First-principles data

[r²SCAN] Zr5NbZn4 (P4/mmm): interband contribution to ε_2 at 3 eV = 16, interband contribution to ε_2 at 5 eV = 8.2
[HSE] La2CuSbS5 (Ima2): calculated E_g = 2.39 eV [expt.: band gap 2.06 eV]
[r²SCAN] monoclinic Zn4CuPt (C2/m): Pt 5d PDOS per atom integrated over occupied states = 9.4, mean energy of the filled platinum 5d states measured from the Fermi level = -3.67 eV, Cu 3d PDOS per atom integrated over occupied states = 9.8, mean energy of the filled copper 3d states measured from the Fermi level = -3.32 eV, Zn 3d PDOS per atom integrated over occupied states = 10, mean energy of the filled zinc 3d states measured from the Fermi level = -7.84 eV
[r²SCAN] orthorhombic ZrHf2Se (Cmcm): unscreened plasma frequency = 2.93 eV, RMS Fermi velocity = 3.75 ×10⁵ m/s, figure of merit ρ_0λ = 22.6 ×10⁻¹⁶ Ω m², minimum unscreened plasma frequency = 2.58 eV, plasma frequency along the direction where it is highest = 3.26 eV, electrical resistivity times electron mean free path (ρ·λ) for transport along the best axis = 18.3 ×10⁻¹⁶ Ω m²